According to PBEsol, TiZrGe (space group P-62m) has a volume of 17.6 Å³/atom. According to mBEEF, Cd2Sn2ZnSe5 (space group R3m) has a calculated lowest direct band-gap energy E$_{dir}$ of 0.874 eV. According to PET-MAD-S 1.6 (machine-learned potential), Mo$_3$Zr$_2$N$_5$ (space group P-6m2) has a volume of 11.0 Å³/atom. According to HSE06, Mn$_2$N (space group P6$_3$/mmc) has an incompressibility of 318 GPa. At the rev-vdW-DF2 level, FeSc$_5$Te$_6$ (space group P-31m) shows a density of electronic states g(E) within roughly 0.4 eV on either side of the Fermi level of 0.782 states/eV per atom, a DOS spin polarization near E$_F$ of -23.77 % and a maximum local spin moment of 2.549 μ_B. At the HSE06 level, AlGa$_2$HgBa (space group I-4m2) shows an elastic stiffness constant C$_{33}$ of 97.61 GPa, an elastic stiffness constant C$_{44}$ of 44.37 GPa, a Voigt-Reuss-Hill Poisson ratio ν$_{VRH}$ of 0.209, a longitudinal sound speed in the polycrystalline material of 3.761 km/s, a transverse sound velocity v$_t$ of the polycrystalline aggregate of 2.280 km/s and a Debye characteristic temperature from elastic data of 261.0 K. According to HSE06, NaAl2BiO6 (space group R3, rhombohedral) has a calculated lowest direct band-gap energy E$_{dir}$ of 2.206 eV. According to HSE06, TaKO$_3$ (space group Cmmm) has a calculated lowest direct band-gap energy E$_{dir}$ of 4.290 eV. In experiments on TaKO3 (Pm-3m), the smallest direct gap is 4.15 eV (295 K, spectroscopic ellipsometry). At the LDA level, Sn$_3$S$_5$Se (space group P3m1) shows a density of electronic states g(E) within roughly 0.2 eV on either side of the Fermi level of 0.083 states/eV per atom. According to WC, BaO (space group P4$_2$/mnm) has a calculated lowest direct band-gap energy E$_{dir}$ of 1.927 eV. In experiments on BaO (NaCl type, Fm-3m), the smallest direct gap is 3.98 eV (single crystal, 2 K, direct gap at X point). According to PBEsol+U, cubic perovskite FeBaO$_3$ (remark: without LO-TO splitting) has a highest Γ-point phonon frequency of 457 cm^-1. According to vdW-DF-cx, Al5N3O3 (space group Pmm2) has a volume of 11.4 Å³/atom. At the AM05 level, TiNbNi (space group Fmmm) shows a density of electronic states g(E) within roughly 0.2 eV on either side of the Fermi level of 1.056 states/eV per atom. At the r2SCAN level, Y$_2$LaNC$_2$ (space group P-3m1) (+1% biaxial strain in the (0001) plane) shows a strain component in the direction normal to (0001) of -0.657 %. At the PBEsol level, MgBa$_2$S$_2$Br$_2$ (space group I4/mmm) shows a lowest zone-centre optic mode frequency (negative when imaginary) of 47.37 cm^-1, a mean electronic dielectric constant ε$_∞$ of 4.454, a polarization-averaged long-wavelength refractive index of 2.110 and a birefringence Δn (n$_e$ − n$_o$) of -0.025. At the HSE06+D3(BJ) level, ordered GaTe$_{0.125}$Se$_{0.875}$ (space group P3m1) (+0.75% uniaxial strain along [11-20]) shows a calculated lowest direct band-gap energy E$_{dir}$ of 1.421 eV. At the r2SCAN level, cubic BaF2 (space group Fm-3m) (started as fluorite) shows a G$_{VRH}$ of 25.83 GPa, a Hill Young's modulus E$_H$ of 68.04 GPa, an elastic stiffness constant C$_{11}$ of 95.06 GPa, an elastic stiffness constant C$_{12}$ of 45.45 GPa and an elastic stiffness constant C$_{44}$ of 26.53 GPa. When it is measured, the shear modulus is 25 GPa (cubic, 293 K, polycrystal average from single-crystal data), the Young's modulus is 65.6 GPa, the C11 is 89.1 GPa (300 K), the C12 is 40.3 GPa (fluorite, single crystal) and the C44 is 25.68 GPa (single crystal, 298 K). At the PBEsol level, L12-ordered Pt$_3$Cr (+0.75% biaxial strain in the (001) plane) shows a volume of 14.5 Å³/atom. Experiment gives unstrained Pt3Cr (Pm-3m) a volume of 14.52 Å³/atom (diffraction). According to r2SCAN, ordered Sn$_{0.5}$Ge$_{0.2}$Si$_{0.3}$ (space group Imm2) (-0.8% biaxial strain in the (100) plane) has a lowest zone-centre optic mode frequency (negative when imaginary) of 32.50 cm^-1. At the WC level, GaNbO4 (space group Cmcm) shows a calculated E$_g$ of 3.52 eV. According to HSE06, BiSc$_3$SeTe$_5$ (space group Cm) has a calculated lowest direct band-gap energy E$_{dir}$ of 1.402 eV. At the HSE06 level, V$_2$SrO$_6$ (space group C2/m) (at 2 GPa) shows a calculated lowest direct band-gap energy E$_{dir}$ of 4.094 eV. At the r2SCAN level, LaAu4 (space group I4/mmm) shows a unit-cell parameter a of 6.652 Å, a c of 4.914 Å, a theoretical density of 14.16 g/cc, a mean nearest-neighbour distance of 2.775 Å and an average distance from Au to its 9 nearest neighbors of 3.003 Å. At the MACE-MPA-0 (machine-learned potential) level, Pb3Si5 (space group R3m) shows a lowest zone-centre optic mode frequency (negative when imaginary) of 33.81 cm^-1. According to r2SCAN, ZrSnNa$_2$SeS$_3$ (space group Pm) has an average distance from Se to its 6 nearest neighbors of 2.881 Å and an average distance from S to its 6 nearest neighbors of 2.830 Å. At the PBEsol level, HgPb$_7$Te$_8$ (space group Pmmm) shows a heat of formation of -0.31 eV per atom. At the r2SCAN level, monoclinic In$_2$Ge$_2$O$_7$ (+0.5% biaxial strain in the (001) plane) shows a longest center-to-vertex distance in the In coordination polyhedron of 2.241 Å and a strain component in the direction normal to (001) of -0.533 %. According to PBEsol, Rh$_2$RuScB (space group P4/mmm) has an elastic stiffness constant C$_{33}$ of 468.7 GPa, an elastic stiffness constant C$_{44}$ of 103.4 GPa, a free-carrier plasma energy averaged over all directions of 4.181 eV, an in-plane Drude plasma frequency of 3.808 eV, a Drude plasma energy ħω_p along the c axis of 4.842 eV and a ρ$_{0λ}$ averaged over transport directions of 13.05 10⁻¹⁶ Ω m². According to r2SCAN, RhBaO$_6$I (space group P312) (+6.75% shear strain between [11-20] and [0001]) has a static dielectric constant κ of 10.8. At the PBEsol level, ZrHf$_2$Mg (space group P4mm) shows a bulk resistivity at room temperature of 39.9 uOhm cm. According to PBEsol, CaPd5Si (space group P4/mmm) has an incompressibility of 140 GPa. According to PBEsol, Föppl-structure LiO (+4.5% shear strain between [0001] and [11-20]) (remark: without LO-TO splitting) has a highest Γ-point phonon frequency of 826 cm^-1. When unstrained LiO (P63/mmc) is measured, the highest zone-centre phonon is 790 cm⁻¹ (powder, Raman).